First-principles data

Fe5Pt3Ni2 [P4/mmm], -4.5% biaxial strain in the (100) plane / revPBE / theoretical energy gap: 0.00 eV
α-GeSe [Pnma], -1% biaxial strain in the (100) plane / HSE06@PBE / theoretical energy gap: 1.13 eV; vs experiment: unstrained GeSe (orthorhombic, Pnma): band gap = 1.16 eV
Ni2CuSn [F-43m], at 4.5 GPa / MACE-MPA-0 (machine-learned potential) / cell volume per atom: 13.0 A^3/atom; vs experiment: Ni2CuSn (Fm-3m) at ambient pressure: volume = 13.05 Å³/atom (diffraction)
Al2SeS [P21/m] / PBE+D3(BJ) / minimum optical phonon frequency ω_min at the Γ point (imaginary modes negative): 64.44 1/cm
MgCdHF3 [Cmcm] / PET-OMat-S (machine-learned potential) / cell volume per atom: 13.1 A^3/atom
KRbInNaCl6 [F-43m] / PET-OMat-S (machine-learned potential) / cell volume per atom: 29.6 A^3/atom
KBBF (KBe2BO3F2) [R32] / DFT-r2SCAN / average electron effective mass: 0.59 m_e
octalithium stannate (Li8SnO6) [P63cm] / DFT-PBEsol / θ_D from elastic constants: 582.0 K
Ru3IrO8 [C2/m] / DFT-PBEsol / theoretical energy gap: 0.00 eV
Mn2Cu9Bi3 [Amm2] / DFT-PBE / a: 4.237 Å / unit-cell parameter b: 19.37 Å / c lattice constant: 5.616 Å
Mo4S6SeTe [Pm] / PBE+D3(BJ) / shortest Mo nearest-neighbour distance: 2.393 Å / distance from Mo to its farthest first-shell neighbor: 2.700 Å
AuMnVF6 [P42nm] / PBE+U / cell volume per atom: 14.7 A^3/atom
MgZnSe2 [P3m1] / DFT (LDA) / bulk modulus B: 60 GPa
YScAl2N4 [P2/m] / DFT (LDA) / bulk modulus B: 226 GPa
ScGaO3 [R32] / DFT-PBEsol (remark: without LO-TO splitting) / highest phonon wavenumber at q = 0 (without LO–TO splitting): 645 1/cm
CaPtCdSn [Amm2] / MACE-MPA-0 (machine-learned potential) / bulk modulus B: 62 GPa
Fe3Co8Pd [P2/m] / EAM (force field) (remark: without LO-TO splitting) / highest phonon wavenumber at q = 0 (without LO–TO splitting): 296 1/cm
HfSSe [P2/m], +1% uniaxial strain along [001] / PET-OMat-S+D3(BJ) (machine-learned potential) / minimum optical phonon frequency ω_min at the Γ point (imaginary modes negative): 60.53 1/cm
V5B2Si [I4/mcm], -1.2% uniaxial strain along [100] / PET-OMat-S (machine-learned potential) / cell volume per atom: 11.2 A^3/atom; vs experiment: unstrained V5B2Si (I4/mcm): volume = 11.38 Å³/atom (diffraction)
CuGaTi2Se6 [P4/mmm] / DFT (LDA) (remark: doubtful) / D(E_F): 0.438 states/eV per atom
SnOS [P213] / DFT-PBE / theoretical density: 5.654 g/cc / average nearest-neighbor distance: 2.316 Å / a: 5.808 Å / average nearest-neighbor distance at the 3-coordinate Sn site: 2.143 Å; vs experiment: SnOS (phase not stated): density = 5.31 g/cm³ (experimental, not X-ray)
BST50 (BaSrTi2O6) [P4/mmm], at 12 GPa / DFT-PBE / theoretical energy gap: 1.87 eV; vs experiment: Ba0.5Sr0.5TiO3 (alloy, Pm-3m): optical gap = 3.96 eV (film)
Fe4Co3Ni [Pmm2], -1% biaxial strain in the (010) plane / DFT-PBEsol / distance from Ni to its farthest first-shell neighbor: 2.548 Å / ε_zz (z normal to the (010) plane): 0.589 %
beta-cristobalite silica [I-42d] / DFT-PBE / minimum optical phonon frequency ω_min at the Γ point (imaginary modes negative): 123.5 1/cm / ⟨ε_∞⟩: 2.199 / mean long-wavelength refractive index: 1.483 / double refraction (n_e − n_o): 0.003; vs experiment: SiO2 (amorphous): electronic permittivity = 2.25; SiO2 (quartz (amethyst), P3121): size of the birefringence = 0.009 (single crystal); SiO2 (quartz): refractive index = 1.544 (white light)